{"compound": "orthorhombic CaInNSr", "space_group": "Cmcm", "method": "r2SCAN", "mean density of states in a window of roughly ±0.2 eV centred on EF [states/eV per atom]": 0.297}
{"compound": "(100)-oriented monoclinic Hf₂PdSi₂ surface", "space_group": "C2/m", "system": "17.9 Å film", "method": "PBEsol", "mean density of states in a window of roughly ±0.2 eV centred on EF [states/eV per atom]": 0.450}
{"compound": "(001)-oriented orthorhombic Ge₂Zn₂Zr surface", "space_group": "Cmcm", "system": "7.6 Å film", "method": "r2SCAN+SOC", "mean density of states in a window of roughly ±0.2 eV centred on EF [states/eV per atom]": 0.405}
{"compound": "(010)-oriented orthorhombic CaIrSr₂ surface", "space_group": "Pnma", "system": "4.8 Å film", "method": "HSE06", "remark": "doubtful", "mean density of states in a window of roughly ±0.2 eV centred on EF [states/eV per atom]": 0.492}
{"compound": "(100)-oriented tetragonal As₂BaIrMn surface", "space_group": "I4̄m2", "system": "3.9 Å film", "method": "r2SCAN", "remark": "not the ground state", "mean density of states in a window of roughly ±0.2 eV centred on EF [states/eV per atom]": 0.365, "largest single-site spin moment (m_max) [Bohr magnetons]": 4.055}
{"compound": "(100)-oriented orthorhombic Mo₂Nb₃W surface", "space_group": "Cmmm", "system": "6.8 Å film", "method": "r2SCAN", "mean density of states in a window of roughly ±0.2 eV centred on EF [states/eV per atom]": 1.090}
{"compound": "(100)-oriented tetragonal Ni₂PtW surface", "space_group": "I4̄m2", "system": "3.6 Å film", "method": "vdW-DF3-opt1", "mean density of states in a window of roughly ±0.2 eV centred on EF [states/eV per atom]": 0.877}
{"compound": "(010)-oriented orthorhombic Ag₂Al₂Cu surface", "space_group": "Imm2", "system": "3.8 Å film", "method": "PBEsol", "remark": "doubtful", "mean density of states in a window of roughly ±0.2 eV centred on EF [states/eV per atom]": 0.373}
{"compound": "SrCaSi4", "space_group": "I-4m2", "method": "HSE03+SOC", "mean density of states in a window of roughly ±0.2 eV centred on EF [states/eV per atom]": 0.245}
{"compound": "TaRu2In", "space_group": "Fm-3m", "method": "WC", "mean density of states in a window of roughly ±0.2 eV centred on EF [states/eV per atom]": 0.165, "average electron speed at the Fermi level [10⁵ m/s]": 2.732}
{"compound": "tetragonal AlPdRhZr", "space_group": "I4̄m2", "method": "SCAN+rVV10", "mean density of states in a window of roughly ±0.2 eV centred on EF [states/eV per atom]": 0.304, "average electron speed at the Fermi level [10⁵ m/s]": 3.182}
{"compound": "Ni3Sn-type La3Al", "space_group": "P63/mmc", "method": "TM", "mean density of states in a window of roughly ±0.2 eV centred on EF [states/eV per atom]": 1.155}
{"compound": "LaFeSi2", "space_group": "Cmcm", "system": "(100) surface, 10.3 Å film", "method": "BEEF-vdW", "mean density of states in a window of roughly ±0.2 eV centred on EF [states/eV per atom]": 0.734, "spin polarization near the Fermi level [%]": -25.44, "largest single-site spin moment (m_max) [Bohr magnetons]": 1.965}
{"compound": "(110)-oriented tetragonal AgIn₂Sc₃ surface", "space_group": "P4/mmm", "system": "7.1 Å film", "method": "r2SCAN", "remark": "doubtful", "mean density of states in a window of roughly ±0.2 eV centred on EF [states/eV per atom]": 0.831}
{"compound": "Mg3ZnAl", "space_group": "C2/m", "system": "(001) surface, 8.3 Å film", "method": "rev-vdW-DF2", "mean density of states in a window of roughly ±0.2 eV centred on EF [states/eV per atom]": 0.409}
{"compound": "(110)-oriented cubic AlMoTiW surface", "space_group": "F4̄3m", "system": "8.8 Å film", "method": "r2SCAN", "mean density of states in a window of roughly ±0.2 eV centred on EF [states/eV per atom]": 0.641}
{"compound": "Ag₄Cu", "system": "(001)-oriented slab, about 11 Å thick ({103} on the underlying tetragonal axes), with Pd for the outermost Ag", "method": "r2SCAN", "mean density of states in a window of roughly ±0.2 eV centred on EF [states/eV per atom]": 0.311}
{"compound": "(112̄0)-oriented hexagonal OSc₃ surface", "space_group": "P6₃22", "system": "13.9 Å film", "method": "HSE06", "mean density of states in a window of roughly ±0.2 eV centred on EF [states/eV per atom]": 0.715}
{"compound": "ThCr2Si2-type LaCo2P2", "space_group": "I4/mmm", "method": "PBEsol", "mean density of states in a window of roughly ±0.2 eV centred on EF [states/eV per atom]": 0.741, "spin polarization near the Fermi level [%]": 36.40, "largest single-site spin moment (m_max) [Bohr magnetons]": 0.393, "experiment": "ordered moment 0.4 μB (tetragonal, for Co)"}
{"compound": "AgPd₂Sc₄", "system": "(0001)-oriented slab, about 15 Å thick (on the ordered crystal's own axes), with Zr for the outermost Sc", "method": "r2SCAN", "mean density of states in a window of roughly ±0.2 eV centred on EF [states/eV per atom]": 0.937}
{"compound": "(100)-oriented tetragonal CaFeGe₂Ir surface", "space_group": "I4̄m2", "system": "4.1 Å film", "method": "SOGGA", "mean density of states in a window of roughly ±0.2 eV centred on EF [states/eV per atom]": 0.650, "spin polarization near the Fermi level [%]": -39.31, "largest single-site spin moment (m_max) [Bohr magnetons]": 2.425}
{"compound": "tetragonal Cl₂CuFK", "space_group": "I4/mcm", "method": "PBEsol", "mean density of states in a window of roughly ±0.2 eV centred on EF [states/eV per atom]": 0.228}
{"compound": "VO", "space_group": "P4/nmm", "system": "(100) surface, 7.0 Å film", "method": "HSE06", "mean density of states in a window of roughly ±0.2 eV centred on EF [states/eV per atom]": 0.352}
{"compound": "tetragonal IrLi₄O₅", "space_group": "I4/m", "method": "r2SCAN-L", "mean density of states in a window of roughly ±0.2 eV centred on EF [states/eV per atom]": 0.529}